Formula  Space group  Case  Method  Remark  Magnetization M [μB per atom]  experiment
CoPtCu₁₀  No. 12  at 6 GPa  DFT-r2SCAN  -  0.15  -
Sr₂Cr₃As₂O₂  No. 119  at 12 GPa  DFT-PBEsol  -  0.34  -
MnZnS2  P-4m2  -  r2SCAN+SOC  -  0.00  -
MnAg2AuS4  I-42m  +1% biaxial strain in the (001) plane, other dimensions held  SCAN+rVV10  -  0.27  -
CuAgMnSbS₄  No. 82  -  r2SCAN+rVV10  -  0.51  -
CdCo2O3  P3m1  -  AM05+U  not the ground state  1.00  -
Mn₂FeAl₃  No. 123  -  PBEsol+SOC  -  0.69  -
Mn₂CoZn  No. 99  -  DFT (LDA)  -  1.57  -
FeIr₂Rh  No. 119  at 2 GPa  LDA (VWN)  -  0.65  -
Ni₈SnGe  No. 12  on the lattice of Pd8SnGe  DFT-HSE06  -  0.74  -
RbIrF₆  No. 166  -  mTASK  -  0.25  -
FeNi₅  No. 65  on the lattice of PdNi5  DFT-PBEsol  -  1.00  -
NdHI₂  No. 194  +1.5% shear strain between [11-20] and [0001]  r2SCAN+SOC  -  0.75  -
L21 Co₂FeAl  -  -3% biaxial strain in the (001) plane, other dimensions held  DFT-PBEsol  -  1.22  unstrained Co2FeAl (Fm-3m): saturation moment per atom 1.38 μB (at 4.2 or 5 K)
NaFeO₆Br  No. 149  -  PBEsol+SOC  -  0.22  -
FeGeO₃  No. 51  on the lattice of CuGeO3  DFT (LDA)  -  0.79  -
MgVBr4  P2/m  -  r2SCAN+D3(BJ)  -  0.50  -
Cu₂Ga₂O₅  No. 160  -  r2SCAN+D3(BJ)  -  0.22  -
Co₂PdAl₃  No. 164  -  vdW-DF2  -  0.22  -
Sr₂MnO₂Cl₂  No. 139  -  DFT-r2SCAN  -  0.71  -
B20 MnGe  -  at 15 GPa  DFT (LDA)  -  0.93  MnGe (B20, P213) at ambient pressure: saturation moment per atom 0.95 μB (in a saturating field, 5 K, approximate; field-induced technical saturation above about 13 T, helimagnet, magnetization curves)
NiPd5  Cmmm  -  optB88-vdW  -  0.31  -
ScAuCo₄  No. 216  -  r2SCAN-L  -  0.94  -
TaZrCrRu  P4mm  -  r2SCAN+rVV10  -  0.20  -
FeNi₃  No. 123  -  rVV10  not the ground state  0.13  FeNi3 (Pm-3m): saturation moment per atom 1.183 μB (magnetic induction)
CaMnF₆  No. 148  -1.5% uniaxial strain along [0001]  HISS  -  0.38  -
Ti3Mn2Fe  P4/mmm  -1.5% biaxial strain in the (001) plane  DFT (LDA)  -  0.00  -
Ba₂CrO₄  No. 139  -  AM05  -  0.28  -
FeNi₂MgN  No. 123  -  DFT-PBEsol  -  0.23  -
CoPd₅  No. 189  +2.25% biaxial strain in the (10-10) plane  DFT-PBEsol  -  0.65  -
ZnNi2V2O8  Cmce  -  PBEsol+SOC  -  0.31  -
spinel MgV2O4  Fd-3m  +3% biaxial strain in the (001) plane  DFT-PBEsol  not the ground state  0.56  -